First-principles data

## Hg$_3$K$_2$FrSb$_2$ (space group R-3m, rhombohedral)
MS1 results
density of states within about 0.2 eV of the Fermi level: 0.927 states/eV per atom

## Fe$_3$Re$_{13}$ (space group Amm2, orthorhombic)
MACE-MPA-0 (machine-learned potential) results
formation energy: 0.09 eV/atom

## Ni$_3$PtFe$_3$Mn (space group Imm2, orthorhombic)
vdW-DF2 results
net magnetic moment: 1.60 μB/atom

## Cu$_3$SbTe$_4$ (space group Pmm2, orthorhombic), ordered, space group Aem2
r²SCAN results
remark: doubtful: it includes the strain energy of another functional's geometry
formation energy: -0.05 eV/atom

## Al5PAs2Sb2 (space group I-4m2)
PET-OMAD-S+D3(BJ) (machine-learned potential) results
formation energy: -0.22 eV/atom

## Pd$_7$W (space group I4/mmm, tetragonal), under 1.5 GPa
GGA-PBEsol results
density of states within about 0.2 eV of the Fermi level: 0.729 states/eV per atom

## ReMo3O12 (space group Im-3m)
PBEsol+U results
remark: without LO-TO splitting
highest zone-center phonon frequency: 959 cm-1

## GaFe$_8$Ge$_2$ (space group Immm, orthorhombic)
GGA-PBEsol results
remark: doubtful: it relaxed to a cell whose proportions differ from the given one's by over 8%
longitudinal speed of sound in a polycrystal: 5.641 km/s
transverse speed of sound in a polycrystal: 2.771 km/s
elastic Debye temperature: 403.7 K

## zinc silicon phosphide (space group Aem2, orthorhombic)
GW (G0W0@PBEsol) results
calculated band gap: 0.80 eV
expt.: ZnSiP2 (chalcopyrite, I-42d): band gap = 2.15 eV (single crystal, 77 K, pseudodirect, lowest of three valence bands, polarized optical absorption)

## iron digermanide (space group I4/mcm, tetragonal)
r²SCAN results
net magnetic moment: 0.56 μB/atom

## carbon dioxide (space group P4$_2$/mnm, tetragonal), under 1.5 GPa
DFT-LDA results
volume: 11.2 Å³/atom
expt.: CO2 (Pa-3) at ambient pressure: volume = 14.82 Å³/atom (150 K, diffraction)

## ordered MgAs$_{0.5}$Sb$_{1.5}$ (space group Cmc2$_1$, orthorhombic)
HSE results
calculated band gap: 0.40 eV

## La6CoSn2 (space group P-62m)
r2SCAN+rVV10 results
formation energy: -0.48 eV/atom

## Al$_4$SiC$_4$ (space group P6$_3$mc, hexagonal), uniaxially strained by -2% along [0001]
HSE results
mean transverse strain: 0.227 %

## Ga8Se5S3 (space group P3m1), at 2 GPa
HSE06+D3 results
calculated band gap: 1.84 eV

## Ti2WAl (space group P4/mmm)
GGA-PBEsol results
volume: 15.8 Å³/atom